Computed values

r²SCAN gives TiSeTe (R3m) (lattice fixed to that of MoSeTe) a density of states within about 0.2 eV of the Fermi level of 0.673 states/eV per atom and a mean Fermi velocity of 2.694 10⁵ m/s. LAK gives PdCo3Fe4 (P4/mmm) a density of states within about 0.2 eV of the Fermi level of 0.351 states/eV per atom, a spin polarisation near the Fermi level of -32.84 % and a largest spin moment on one atom of 3.184 μB. GGA-PBEsol gives ordered NiGe0.25Si0.75 (Pm) (under uniaxial strain of +2% in the [010] direction) a density of states within about 0.2 eV of the Fermi level of 0.259 states/eV per atom, an energy relative to the unstrained cell of 1.978 meV/atom and a uniaxial stress, positive in tension of 2.717 GPa. GGA-PBEsol gives VTiSi4 (F222) (3 GPa) a density of states within about 0.2 eV of the Fermi level of 0.321 states/eV per atom. SCAN predicts that MnSi (P6_3/mmc) has a density of states within about 0.2 eV of the Fermi level of 0.347 states/eV per atom, a mean Fermi velocity of 5.899 10⁵ m/s, a spin polarisation near the Fermi level of 9.44 % and a largest spin moment on one atom of 3.192 μB. Experiment gives MnSi (cubic B20, P213) an ordered moment of 0.4 μB (for Mn, 0 K). TPSS gives WVN2 (Pmm2) ((001) plane strained biaxially by +2.4%) a density of states within about 0.2 eV of the Fermi level of 0.493 states/eV per atom. LDA predicts that NbSSe (R3m) (lattice fixed to that of ReSSe) has a density of states within about 0.2 eV of the Fermi level of 1.134 states/eV per atom and a mean Fermi velocity of 1.839 10⁵ m/s. GGA-PBE gives Cr2Ti3N5 (C2/m) ((010) plane strained biaxially by -0.8%) a density of states within about 0.2 eV of the Fermi level of 0.372 states/eV per atom, a spin polarisation near the Fermi level of -10.39 % and a largest spin moment on one atom of 2.338 μB. r²SCAN gives Co2SrAs2 (I4/mmm) (under +6.75% shear between [001] and [110]) a density of states within about 0.2 eV of the Fermi level of 0.553 states/eV per atom, a spin polarisation near the Fermi level of 22.13 % and a largest spin moment on one atom of 0.623 μB. TPSS predicts that TaVWN3 (Amm2) (+2.4% uniaxial strain along [001], other dimensions held) has a density of states within about 0.2 eV of the Fermi level of 0.450 states/eV per atom. r²SCAN gives TiMoN2 (P-6m2) (on the lattice of ZrMoN2) a density of states within about 0.2 eV of the Fermi level of 0.530 states/eV per atom and a mean Fermi velocity of 1.983 10⁵ m/s. LAK gives CoRh (R-3m) (+3.6% biaxial strain parallel to (11-20), zero out-of-plane strain) a density of states within about 0.2 eV of the Fermi level of 0.805 states/eV per atom, a mean Fermi velocity of 4.735 10⁵ m/s, a spin polarisation near the Fermi level of -58.12 % and a largest spin moment on one atom of 2.223 μB.